Q: What does PBE give for NaCl-type SnAs (-1% uniaxial strain along [001])?
A: The V/N is 24.3 Å³/atom.

Q: What does PBE+SOC give for AlB2-type YB₂ in P6/mmm?
A: The V/N is 12.1 Å³/atom.
In experiments on YB2 (P6/mmm), the volume is 12.12 Å³/atom (diffraction).

Task: estimate the MACE-MPA-0 (machine-learned potential) result for NbSiAs in P4/nmm (+1% biaxial strain in the (001) plane).
Answer: V/N 16.7 Å³/atom
In the lab, unstrained NbSiAs (P4/nmm) shows a volume of 16.04 Å³/atom (diffraction).

Q: What does vdW-DF2 give for NbMo in P4/nmm (2 + 2 superlattice)?
A: The calculated energy gap is 0.00 eV.

Q: What does PET-MAD-S 1.6 (machine-learned potential) give for Ga₂AlNAs₂ in I-4m2?
A: The lowest zone-center optical phonon frequency (negative if imaginary) is 82.35 cm⁻¹.

Task: estimate the r2SCAN result for α-Ti.
Answer: ab-plane ρ × λ 13.02 10⁻¹⁶ Ω m² and (ρλ)_c 10.42 10⁻¹⁶ Ω m²

Q: What does PBEsol give for rock salt BaSe (remark: without LO-TO splitting)?
A: The highest phonon wavenumber at q = 0 (without LO–TO splitting) is 108 cm⁻¹.
Measurements on it find a highest zone-centre phonon of 100 cm⁻¹ (infrared reflection TO mode).

Q: What does PET-OMAD-S (machine-learned potential) give for CdZn₂S₂Te in P3m1?
A: The G_Hill is 22.47 GPa, the VRH-averaged elastic modulus E is 59.82 GPa, the elastic stiffness constant C11 is 93.25 GPa, the elastic stiffness constant C12 is 42.27 GPa, the elastic stiffness constant C13 is 38.87 GPa and the elastic stiffness constant C33 is 105.9 GPa.

Q: What does PBEsol give for TiSiO₄ in F-43m?
A: The bulk modulus is 116 GPa.

Task: estimate the HSE06@PBE result for chalcopyrite AgAlTe₂.
Answer: calculated energy gap 2.01 eV
In experiments on AgAlTe2 (I-42d), the band gap is 2.27 eV (chalcopyrite, direct).

Task: estimate the PBEsol result for C3Si5 in P-4m2.
Answer: E_form 0.03 eV/atom

Task: estimate the PBE result for rock-salt PbSe in Fm-3m (-1.5% biaxial strain in the (111) plane).
Answer: V/N 29.5 Å³/atom
When unstrained PbSe (Fm-3m) is measured, the volume is 28.67 Å³/atom (298 K, diffraction).

Task: estimate the HSE06@PBE result for B₂AsSb in R3m.
Answer: calculated Eg (direct) 2.162 eV

Q: What does PET-OMat-S (machine-learned potential) give for TiNb₂C in P6₃/mmc?
A: The E_form is -0.29 eV/atom.

Q: What does PET-OMAD-S (machine-learned potential) give for cubic SrF₂ in Fm-3m (-0.75% biaxial strain in the (110) plane)?
A: The strain energy Es is 0.708 meV/atom and the mean biaxial stress (tension positive) is -0.972 GPa.

Task: estimate the PBE result for Tl in P6₃/mmc (at 2 GPa).
Answer: V/N 29.5 Å³/atom
Experimentally, Tl (P63/mmc) at ambient pressure has a volume of 28.57 Å³/atom (297 K, diffraction).